Computed values

At the DFT-LDA level, RbFeMo2O8 (rubidium iron molybdate) in P-3m1 shows a net magnetic moment μ of 0.08 Bohr magnetons per atom. According to r²SCAN, Ba3LuCrO6 in R-3c has a net magnetic moment μ of 0.00 Bohr magnetons per atom. According to PBE+U, RbZnNiF6 in Imma has a net magnetic moment μ of 0.00 Bohr magnetons per atom. At the r²SCAN level, LuCo3P2 in P6/mmm (in the unit cell of HfCo3P2) shows a net magnetic moment μ of 0.02 Bohr magnetons per atom. At the GGA-PBE level, CoNiSi in P3m1 shows a net magnetic moment μ of 0.04 Bohr magnetons per atom. At the r²SCAN level, FeCoPdAu in Pmmm shows a net magnetic moment μ of 1.39 Bohr magnetons per atom. At the revPBE level, MnFe2 in Cmmm (+0.5% (001) biaxial strain) shows a net magnetic moment μ of 1.78 Bohr magnetons per atom. At the r²SCAN level, SnFeGe in Ima2 (alternating spin-up and spin-down (001) planes) shows a net magnetic moment μ of 0.00 Bohr magnetons per atom. At the GGA-PBEsol level, Fe2Pt3Pd3 in P4mm ((001) in-plane biaxial strain of +2.4%, no out-of-plane cell relaxation) shows a net magnetic moment μ of 1.07 Bohr magnetons per atom. At the GGA-PBE level, Cs2TlFeF6 in Fm-3m shows a net magnetic moment μ of 0.50 Bohr magnetons per atom. According to GGA-PBE, Mn2PtPd in Pmmm (uniaxial strain ε = +1.2% along [100]) has a net magnetic moment μ of 0.00 Bohr magnetons per atom. According to GGA-PBE, Rb2AgCrF6 in Fm-3m (under uniaxial strain of -3% in the [110] direction, other dimensions fixed) has a net magnetic moment μ of 0.30 Bohr magnetons per atom. According to GGA-PBE, WVS4 in P-6m2 (uniaxial strain ε = -1% along [1-100]) has a net magnetic moment μ of 0.13 Bohr magnetons per atom. According to HSE, Ba2FeNbO6 (barium ferroniobate) in P4/mmm has a net magnetic moment μ of 0.50 Bohr magnetons per atom. At the GGA-PBEsol level, Bi2RuFeO6 in R3 (remark: not the ground state) shows a net magnetic moment μ of 0.39 Bohr magnetons per atom. At the GGA-PBEsol level, Mn3FeSi4 in R3 ([1-100], [11-20] shear strain component = +4.5%) shows a net magnetic moment μ of 0.33 Bohr magnetons per atom. At the r²SCAN level, La3Mn3Al2C2 in P-4m2 (pressure: 4 GPa) shows a net magnetic moment μ of 0.93 Bohr magnetons per atom. At the GGA-PBE level, CrWN2 in P-6m2 (-1% biaxial strain in the (0001) plane) shows a net magnetic moment μ of 0.00 Bohr magnetons per atom. According to GGA-PBE, Fe2Hg2Zn9 in I-43m has a net magnetic moment μ of 0.30 Bohr magnetons per atom. At the DFT-LDA level, RbTiOSe in Pmm2 shows a net magnetic moment μ of 0.25 Bohr magnetons per atom. According to GGA-PBE, LuFe2 in Fd-3m has a net magnetic moment μ of 0.95 Bohr magnetons per atom. In the lab, it shows a saturation moment per atom of 0.95 μB (lower end of the range 2.85-3.00 quoted from two earlier measurements). At the HSEsol level, MnTe (manganese monotelluride) in P6_3/mmc shows a net magnetic moment μ of 0.00 Bohr magnetons per atom. At the PBE+U level, CoZnFe4O8 in F-43m shows a net magnetic moment μ of 1.21 Bohr magnetons per atom. In experiments on Co0.5Zn0.5Fe2O4 (alloy, Fd-3m), the saturation moment per atom is 0.8286 μB (nanostructure, 4 K, VSM to 10 T). According to GGA-PBEsol, EuPt3 in Fm-3m has a net magnetic moment μ of 1.62 Bohr magnetons per atom. According to GGA-PBE, Rb3Fe4Ge16 in I4/mmm has a net magnetic moment μ of 0.16 Bohr magnetons per atom. According to GGA-PBE, crednerite CuMnO2 ([001], [010] shear strain component = +5.4%) (remark: not the ground state) has a net magnetic moment μ of 1.00 Bohr magnetons per atom. At the PBE+U level, Pb3Co2Ge4O14 in P1 shows a net magnetic moment μ of 0.35 Bohr magnetons per atom. At the GGA-PBE level, RuCo5 in P2/m (uniaxial strain ε = -1% along [010]) shows a net magnetic moment μ of 1.39 Bohr magnetons per atom. According to GGA-PBE, TiRu3CN3 in P3m1 (in the unit cell of TiMo3CN3) has a net magnetic moment μ of 0.07 Bohr magnetons per atom. At the AM05 level, MnFeCo3Ni3 in Pmmm shows a net magnetic moment μ of 1.07 Bohr magnetons per atom. According to r²SCAN, Gd2SeO in R-3m has a net magnetic moment μ of 0.00 Bohr magnetons per atom. According to DFT-LDA, HfWTi2O8 in C222 has a net magnetic moment μ of 0.08 Bohr magnetons per atom.